Calculated properties

Q: What does r2SCAN give for Ti4ZrN4 in I4/m (under biaxial strain of -3% in the (001) plane) (remark: without LO-TO splitting)?
A: The highest Γ-point phonon frequency is 648 cm-1.

Q: What does rVV10 give for tetradymite-type Bi2Se2Te (under biaxial strain of +1.5% in the (0001) plane) (remark: without LO-TO splitting)?
A: The highest Γ-point phonon frequency is 153 cm-1.
Measurements on unstrained Bi2Se2Te (rhombohedral tetradymite-type, R-3m) find a highest zone-centre phonon of 159 cm⁻¹ (300 K, polarised micro-Raman).

Q: What does HSE06+D3 give for AsCl2Br in P1 (remark: without LO-TO splitting)?
A: The highest Γ-point phonon frequency is 388 cm-1.

Q: What does r2SCAN give for ordered PbSe0.8Te0.2 in R-3m (remark: without LO-TO splitting)?
A: The highest Γ-point phonon frequency is 147 cm-1.

Q: What does r2SCAN+D3(BJ) give for As5P3 in P3m1 (uniaxial strain ∥ [11-20]: +3%, transverse dimensions constant) (remark: without LO-TO splitting)?
A: The highest Γ-point phonon frequency is 395 cm-1.

Task: estimate the PBEsol result for ZrAgAl in P-6m2 (remark: without LO-TO splitting).
Answer: highest Γ-point phonon frequency 312 cm-1

Q: What does r2SCAN+D3(BJ) give for Cs2Rb2OAt2 in I4/mmm (remark: without LO-TO splitting)?
A: The highest Γ-point phonon frequency is 246 cm-1.

Task: estimate the PET-OMAD-S (machine-learned potential) result for CaPbSSe in R3m (remark: without LO-TO splitting).
Answer: highest Γ-point phonon frequency 210 cm-1

Q: What does PET-OMat-S (machine-learned potential) give for half-Heusler ZrNiGe in F-43m (remark: without LO-TO splitting)?
A: The highest Γ-point phonon frequency is 245 cm-1.

Task: estimate the PET-OMat-S (machine-learned potential) result for Be3ZnSe4 in P-43m (remark: without LO-TO splitting).
Answer: highest Γ-point phonon frequency 544 cm-1

Q: What does PBEsol give for Co4Ni4AsP3 in I4mm (at a pressure of 10 GPa) (remark: without LO-TO splitting)?
A: The highest Γ-point phonon frequency is 505 cm-1.

Q: What does PBEsol give for BaZn2GaSi in I4mm (remark: without LO-TO splitting)?
A: The highest Γ-point phonon frequency is 274 cm-1.

Task: estimate the r2SCAN result for Mg2CdZnO4 in I-42m (under biaxial strain of +1.6% in the (001) plane) (remark: without LO-TO splitting).
Answer: highest Γ-point phonon frequency 523 cm-1

Q: What does PET-MAD-S 1.6 (machine-learned potential) give for Pb2SnS2Te in P3m1 (remark: without LO-TO splitting)?
A: The highest Γ-point phonon frequency is 216 cm-1.

Q: What does PBEsol give for MnNi7 in Fm-3m (under biaxial strain of -2.25% in the (001) plane) (remark: without LO-TO splitting)?
A: The highest Γ-point phonon frequency is 326 cm-1.

Q: What does PBEsol give for MgZnSSe in P-4m2 (remark: without LO-TO splitting)?
A: The highest Γ-point phonon frequency is 378 cm-1.

Q: What does r2SCAN give for MnVF6 in R-3 (remark: doubtful: the run may have ended in a false, metastable or unconverged electronic or spin state; without LO-TO splitting)?
A: The highest Γ-point phonon frequency is 547 cm-1.

Q: What does HSE06 give for Ti2Ru3Sb2 in R3m (remark: without LO-TO splitting)?
A: The highest Γ-point phonon frequency is 286 cm-1.

Q: What does MACE-MPA-0 (machine-learned potential) give for ordered Cs0.5Li0.5H in R3m (remark: without LO-TO splitting)?
A: The highest Γ-point phonon frequency is 833 cm-1.

Task: estimate the PBEsol result for RbOsF6 in R-3 (remark: without LO-TO splitting).
Answer: highest Γ-point phonon frequency 665 cm-1

Task: estimate the MACE-MPA-0 (machine-learned potential) result for Pt3Al in Pm-3m (-1.5% uniaxial deformation along [111]) (remark: without LO-TO splitting).
Answer: highest Γ-point phonon frequency 202 cm-1

Task: estimate the PBEsol result for AcBr2I in Cmcm (+1% uniaxial deformation along [010]) (remark: without LO-TO splitting).
Answer: highest Γ-point phonon frequency 145 cm-1

Q: What does PBEsol give for iron thiochromite in C2/m (under biaxial strain of -2.4% in the (001) plane) (remark: without LO-TO splitting)?
A: The highest Γ-point phonon frequency is 464 cm-1.
When unstrained FeCr2S4 (cubic spinel, Fd-3m) is measured, the highest zone-centre phonon is 380 cm⁻¹ (single crystal, FIR reflectivity).

Q: What does r2SCAN give for PdNi2Al in P4/mmm (at a pressure of 5 GPa) (remark: without LO-TO splitting)?
A: The highest Γ-point phonon frequency is 324 cm-1.

Task: estimate the HSE06 result for Cu2PtAl3 in Cmmm (remark: without LO-TO splitting).
Answer: highest Γ-point phonon frequency 343 cm-1

Task: estimate the PBEsol result for Ba5MgS6 in C2/m (remark: without LO-TO splitting).
Answer: highest Γ-point phonon frequency 242 cm-1

Task: estimate the optPBE-vdW result for B6P2AsSb3 in P3m1 (under biaxial strain of -2.4% in the (10-10) plane) (remark: without LO-TO splitting).
Answer: highest Γ-point phonon frequency 766 cm-1

Task: estimate the HSE06 result for ZnSb2 in I4122 (remark: without LO-TO splitting).
Answer: highest Γ-point phonon frequency 183 cm-1

Task: estimate the SevenNet-0 (machine-learned potential) result for AlLaZnIn2 in I4mm (remark: without LO-TO splitting).
Answer: highest Γ-point phonon frequency 281 cm-1

Task: estimate the r2SCAN result for PdNi2AgIn2 in Cmmm (remark: without LO-TO splitting).
Answer: highest Γ-point phonon frequency 241 cm-1

Q: What does PBEsol give for MgSc2GeO6 in R-3 (remark: without LO-TO splitting)?
A: The highest Γ-point phonon frequency is 685 cm-1.

Task: estimate the rVV10 result for Pb2SnBr6 in R-3m (remark: without LO-TO splitting).
Answer: highest Γ-point phonon frequency 153 cm-1